According to SevenNet-0 (machine-learned potential), LuScHf2Ge8 (space group Cm) has an atomic volume of 18.9 A^3/atom.
At the DFT-PBEsol level, hcp Ru (space group P63/mmc) (-1% uniaxial strain along [1-100]) shows an atomic volume of 13.2 A^3/atom. Measurements on unstrained Ru (P63/mmc) find a volume of 13.55 Å³/atom (diffraction).
According to DFT-PBEsol, Cu2Cs2SSe (space group Amm2) has an atomic volume of 33.9 A^3/atom.
According to HISS, In2RhY (space group Cmcm) has an atomic volume of 21.5 A^3/atom.